Simulation summary

At the AM05 level, the tetragonal FeNi₂(110) surface in No. 139 (5.3 Å thick film) (remark: doubtful) shows a spin polarisation near the Fermi level of -69.96 %.
According to DFT (PBEsol), a neutral In vacancy in InGa3N4 in P3m1 (32-atom cell) has a mean outward shift of the defect site's first shell of neighbours of 0.056 Å and a largest shift of a host atom of 0.181 Å.
At the DFT (PBE) level, nitrogen replacing oxygen (NO) (site 2 of 5) in monoclinic Cd₂Zn₃O₅ in No. 8 (sublattice concentration 1/15) shows a net spin moment of the cell of 1.026 μB and a largest spin moment on one atom of 0.413 μB.
At the DFT (PBEsol) level, Br substituting for Te (next to 3 Hf) in Hf2TiSe4Te2 in P3m1 (25% Br) (remark: doubtful) shows a density of states within about 0.4 eV of the Fermi level of 0.312 states/eV per atom.
At the DFT (PBEsol) level, the (100) surface of Si3C in Pmn21 (6.7 Å film) shows a mean distance to the nearest neighbour of 1.846 Å, a distance between the film's outermost nuclei of 5.097 Å and a shortest distance between two atoms of 1.775 Å.
According to SevenNet-l3i5 (machine-learned potential), monoclinic Mg₂GeSiN₄ in No. 7 has a bulk modulus of 157 GPa.
According to DFT (PBEsol), P substituting for Se in PdTeSe in P3m1 (11.1% P) has a lattice constant a of 3.900 Å, a lattice constant c of 4.830 Å, a mean distance from the doped site to its 3 nearest neighbours of 2.447 Å and a change in volume per atom of -1.283 %.
At the PET-OMAD-S (machine-learned potential) level, the monoclinic CdBiO₂Br(010) surface in No. 11 (8.4 Å thick film) shows a surface energy of 0.45 J/m².
At the HSE06 hybrid DFT level, the tetragonal BiCuSeO(100) surface in No. 129 (3.9 Å thick film) shows an electron affinity of 3.00 eV.
At the TPSS level, the orthorhombic Mg₅SSe₃Te(100) surface in No. 44 (8.6 Å thick film) (remark: doubtful: it includes the strain energy of another functional's geometry) shows a surface energy of 0.41 J/m².
At the PBE+D3(BJ) level, AlInGa4Se3S3 in Cm shows a formation energy of -0.64 eV per atom.
According to DFT (PBE), the orthorhombic Mo₂C(010) surface (12.1 Å thick film) has a work function of 4.10 eV. Measurements on Mo2C (phase not stated) find a work function of 4.74 eV.
According to DFT (PBE), the rhombohedral CoAuIn₂Al₂(11-20) surface in No. 166 (4.2 Å thick film) has a density of states within about 0.2 eV of the Fermi level of 0.667 states/eV per atom.
According to DFT (PBE), monoclinic LaTaO₄ in No. 13 has a volume of 14.1 Å³ per atom. Experimentally, LaTaO4 (Cmc21) has a volume of 13.63 Å³/atom (diffraction).
At the DFT-LDA level, SnGe10Si in Pm shows a density of states within about 0.4 eV of the Fermi level of 0.059 states/eV per atom.
At the PET-OMAD-S (machine-learned potential) level, rock-salt GaAs in Fm-3m shows a volume of 18.7 Å³ per atom. As measured, GaAs (F-43m) has a volume of 22.59 Å³/atom (diffraction).
At the DFT (PBEsol) level, Sc2InGaO6 in R3 shows a formation energy of -2.65 eV per atom.
According to Stillinger-Weber (force field), CdHgTe2 in P-4m2 has a volume of 33.8 Å³ per atom.
At the DFT (PBEsol) level, a neutral missing silicon atom (VSi) (next to 3 Mo, 1 Nb, 5 Si and 1 W) in orthorhombic NbWMoSi₆ in No. 42 (27-atom cell, chemical potentials of the pure elements) shows a formation energy of 3.26 eV.
At the vdW-DF level, a nanosheet of monoclinic SnPtS₂Se₂ in No. 10 (2-layer-thick film) shows an electron affinity of 4.85 eV.
At the DFT (PBE) level, monoclinic La₂YScO₆ in No. 6 (remark: doubtful) shows a hole mass (harmonic mean over directions) of 2.668 m_e.
According to r2SCAN meta-GGA, orthorhombic Ca₅Si₃ in No. 69 (remark: doubtful) has a density of states within about 0.4 eV of the Fermi level of 0.320 states/eV per atom.
At the r2SCAN meta-GGA level, trigonal Sc₂InN₃ in No. 164 shows a theoretical band gap of 1.41 eV.
According to RPBE, the hexagonal close-packed Ru(10-10) surface (14.1 Å thick film) has a density of states within about 0.2 eV of the Fermi level of 1.298 states/eV per atom.
At the MACE-MPA-0 (machine-learned potential) level, trigonal CoNiAl in No. 156 shows an elastic constant C44 of 69.24 GPa, a Poisson's ratio (Hill average) of 0.309, a longitudinal speed of sound in a polycrystal of 6.088 km/s, a transverse speed of sound in a polycrystal of 3.203 km/s and an elastic Debye temperature of 466.8 K.
At the DFT (PBEsol) level, PdNiGeSi in Pmc21 shows a lattice constant a of 3.433 Å, a lattice constant b of 5.912 Å, a lattice constant c of 5.438 Å, a density of 7.999 g/cm³, a mean distance to the nearest neighbour of 2.357 Å and a shortest distance between two atoms of 2.313 Å.
At the DFT (PBEsol) level, the rutile CoF₂(100) surface (4.6 Å thick film) shows a magnetic moment of 1.00 μB per atom.
According to B3LYP, cadmium replacing aluminum (CdAl) (site 2 of 4) in trigonal Al₄Se₃S in No. 156 (+3% biaxial strain in the (0001) plane, 1/16 doping) has a theoretical widest gap near the Fermi level of 1.518 eV and a theoretical gap between filled and empty levels of 0.000 eV.
According to DFT (PBEsol), orthorhombic TiO₂ in No. 62 has a lattice constant a of 5.896 Å, a lattice constant b of 3.712 Å and a lattice constant c of 9.011 Å.
At the HSE06@PBE level, the (11-20) surface of α-LiAlO2 in R-3m (7.1 Å film) shows a theoretical smallest direct gap of 4.897 eV.
According to DFT (PBE), the (11-20) surface of Zr2RuFeSe2 in R3m (6.3 Å film) (remark: doubtful) has a mean distance to the nearest neighbour of 2.480 Å, a distance between the film's outermost nuclei of 4.388 Å and a shortest distance between two atoms of 2.406 Å.
According to rigid-ion Morse (force field), the (100) surface of tetragonal SrTiO3 in I4/mcm (11.0 Å film) (remark: doubtful) has a surface energy of 1.66 J/m².